Within PBE, Si3P4 [P63/m, #176] (at a pressure of 1 GPa) is found to have a lattice parameter a of 9.754 Å, a unit-cell parameter c of 3.671 Å, a mass density of 2.285 g/cm³, a mean distance to the closest neighbouring atom of 2.250 Å, a minimum first-shell distance around P of 2.247 Å and a maximum first-shell bond length around phosphorus of 2.259 Å.
Within HSE06@PBE, HfZr3Se8 [P-4m2] (remark: doubtful: the step to a band edge, which was taken from another method's bands, may not hold here) is found to have a calculated smallest direct gap of 1.191 eV.
In2Ga2As3P [P3m1, #156] was studied in PBEsol, where its lattice parameter a equals 4.104 Å, its unit-cell parameter c equals 13.56 Å, its mass density equals 5.245 g/cm³, its mean distance to the closest neighbouring atom equals 2.480 Å, its minimum first-shell distance around As equals 2.467 Å and its maximum first-shell bond length around arsenic equals 2.635 Å.
Within vdW-DF-C09, Sn3GeO8 [Immm, #71] is found to have a calculated smallest direct gap of 0.715 eV.
Within optB88-vdW, the niobium titanium nitride Nb5Ti3N8 [P2/m, #10] (under uniaxial strain of -3% in the [010] direction) (remark: doubtful: the average over energy may be far from the value at the Fermi level itself, and can even change the other way) is found to have an electronic density of states near the Fermi level (within about 0.4 eV) of 0.449 states/eV per atom.
Within PBEsol, the potassium sodium silver selenide K2Na3Ag3Se4 [Cm, #8] (+2% (001) biaxial strain) is found to have an electron effective mass m* of 0.24 m₀.
barium disilicide [P6/mmm, #191] was studied in rSCAN, where its electronic density of states near the Fermi level (within about 0.2 eV) equals 0.628 states/eV per atom and its mean magnitude of the group velocity on the Fermi surface equals 5.666 10⁵ m/s.
Experimentally, unstrained BN (hexagonal, P63/mmc) has a band gap of 5.96 eV (indirect). h-BN [P63/mmc] (+2% uniaxial strain along [11-20], other dimensions held) was studied in rSCAN, where its calculated energy gap equals 4.0 eV.
SrC2N2Se2 [C2/c, #15] (under uniaxial strain of -2.4% in the [001] direction) was studied in PET-MAD-S 1.6 (machine-learned potential), where its elastic strain energy equals 1.378 meV/atom and its uniaxial stress (tension positive) equals -0.905 GPa.
Within rSCAN, InGa2PAs2 [Imm2] (-2% biaxial strain in the (001) plane) is found to have an electron effective mass m* of 0.06 m₀.
Within PBEsol, enargite Cu3AsS4 (-1.5% (001) biaxial strain) is found to have a maximum first-shell bond length around copper of 2.262 Å and a strain perpendicular to the (001) plane of 0.935 %.
the platinum iron oxide PtFe4O5 [P2/m, #10] was studied in r2SCAN, where its net magnetization equals 0.4 μB/atom.
Within PET-OMat-S (machine-learned potential), CoRuGeSi [Pm, #6] is found to have an E_form of -0.3 eV atom⁻¹.
Al8Te2Se3S3 [P3m1] was studied in PET-MAD-S 1.6+D3(BJ) (machine-learned potential), where its GH equals 15.71 GPa, its isotropic Young's modulus in the Voigt–Reuss–Hill (VRH) scheme equals 40.77 GPa, its C11 equals 94.91 GPa, its C12 equals 25.95 GPa, its C13 equals 11.18 GPa and its C33 equals 42.89 GPa.
the sodium lithium aluminum selenide NaLiAl2Se4 [C2221, #20] was studied in PBEsol, where its mass density equals 3.300 g/cm³, its mean distance to the closest neighbouring atom equals 2.452 Å, its lattice parameter a equals 9.136 Å, its length of lattice vector b equals 9.610 Å, its unit-cell parameter c equals 9.164 Å and its mean Se-site bond distance (CN = 2) equals 2.392 Å.
the lead manganese iron oxide Pb2MnFeO6 [P4/mmm, #123] was studied in PET-OMat-S (machine-learned potential) (remark: without LO-TO splitting), where its maximum zone-center phonon frequency (no LO-TO splitting) equals 515 cm-1.
A freestanding sheet of chromium gallium bromide CrGaBr6 was studied in PBEsol, where its largest atomic spin magnetic moment equals 2.699 Bohr magnetons.
Within MACE-MPA-0 (machine-learned potential), PdPt5GeSi5 [Pm] is found to have an E_form of -0.6 eV atom⁻¹.
Within rev-vdW-DF2, the lead gallium telluride Pb2Ga2Te5 [P-3m1, #164] is found to have a lattice parameter a of 4.298 Å, a unit-cell parameter c of 16.84 Å, a mass density of 7.344 g/cm³, a mean distance to the closest neighbouring atom of 3.011 Å, a minimum first-shell distance around Te of 2.838 Å and a maximum first-shell bond length around tellurium of 3.212 Å.
Within PBE, the calcium cadmium oxide CaCdO2 [P4/mmm, #123] (+2.4% (001) biaxial strain) is found to have a strain perpendicular to the (001) plane of -1.690 %.
Within LDA, bismuth monobromide [C2/m, #12] is found to have an average volume per atom of 33 Å^3/atom.
the niobium zirconium oxide NbZrO4 [P-4m2, #115] was studied in PBE, where its average volume per atom equals 11 Å^3/atom.
Within r2SCAN, HfGe2TiO8 [C2/m] (+1% biaxial strain in the (010) plane) is found to have an average volume per atom of 11 Å^3/atom.
Within LAK, TaSiCSn [Pmm2, #25] (at a pressure of 20 GPa) (remark: doubtful) is found to have a mean magnitude of the group velocity on the Fermi surface of 5.235 10⁵ m/s.
In the lab, TiO2 (TiO2(B)) shows a band gap of 3.0 eV (n-type). fluorite TiO2 [Fm-3m] was studied in PBEsol, where its calculated energy gap equals 1.1 eV.
Within PBEsol, the yttrium scandium aluminum nitride YSc2AlN4 [Cm, #8] (+2% (001) biaxial strain) is found to have a maximum first-shell bond length around scandium of 2.342 Å and a strain perpendicular to the (001) plane of -1.863 %.
intermetallic AgSn [Pmmn, #59] was studied in PBE (remark: without LO-TO splitting), where its maximum zone-center phonon frequency (no LO-TO splitting) equals 119 cm-1.
the magnesium cadmium zinc selenide Mg2Cd4ZnSe7 [R3m, #160] (under uniaxial strain of +2% in the [0001] direction) was studied in PBEsol, where its mean ε_trans equals -0.603 %.
As measured, SiC (3C, F-43m) has a formation enthalpy of -64 kJ/mol. silicon carbide [P-6m2, #187] was studied in LDA, where its E_form equals -0.1 eV atom⁻¹.
Within PBEsol, lithium tungstate [Fd-3m, #227] (-2.4% (001) biaxial strain) is found to have an elastic strain energy of 4.747 meV/atom and a mean biaxial stress (tension positive) of -2.887 GPa.
When unstrained HfO2 (P21/c) is measured, the band gap is 5.9 eV. Within PW91, monoclinic hafnium oxide (+1% (001) biaxial strain) is found to have a calculated energy gap of 3.9 eV.
Within PBEsol, the indium aluminum antimonide InAl2Sb3 [P3m1, #156] is found to have a bulk modulus B of 50 GPa.